M-Nb<sub>2</sub>O<sub>5</sub> was studied in r2SCAN+SOC, where its calculated band gap equals 1.98 eV. Experimentally, Nb2O5 (amorphous) has a band gap of 3.4 eV.
TeAsI (#12) was studied in sX-LDA, where its calculated band gap equals 0.67 eV.
Within r2SCANh, Hf<sub>2</sub>SnS<sub>4</sub>Se<sub>2</sub> (#156) (biaxially strained by +0.75% in the (0001) plane) is found to have a calculated band gap of 1.48 eV.
N (C2/m) (at 2 GPa) was studied in GLLB-SC, where its calculated band gap equals 10.65 eV. Measurements on N2 (Pa-3) find an optical gap of 8.5 eV (film, 6 K, VUV absorption).
HfMnPd<sub>6</sub> (#123) was studied in HSE12s, where its calculated band gap equals 0.00 eV.
Within PBEsol+DMFT, cubic Nb<sub>3</sub>Sn (biaxially strained by -1% in the (110) plane) is found to have a calculated band gap of 0.00 eV. As measured, unstrained Nb3Sn (A15, Pm-3n) has a band gap of 0 eV (a metal, no gap).
Within DFT-r2SCAN, NbW<sub>2</sub>Pt<sub>2</sub>Al<sub>4</sub> (#21) (at p = 2 GPa) is found to have a calculated band gap of 0.00 eV.
Within DFT-HSE06, Hg2Mg2S3Te (Cm) is found to have a calculated band gap of 1.11 eV.
Within DD-r2SCANH, SrZrSeO<sub>6</sub> (#149) (in the SrZrTeO<sub>6</sub> lattice) is found to have a calculated band gap of 4.65 eV.
Within DFT (LDA), AgAl<sub>2</sub>S<sub>3</sub>I (#8) is found to have a calculated band gap of 1.73 eV.
Within evGW0@r2SCAN, C<sub>4</sub>H<sub>6</sub>O<sub>2</sub> (#14) (at p = 1.5 GPa) is found to have a calculated band gap of 9.02 eV.
Within PBEsol+DMFT, MoP<sub>2</sub> (#205) is found to have a calculated band gap of 0.00 eV. Experiment gives MoP2 (orthorhombic Cmc21) a band gap of 0 eV (metallic, no gap).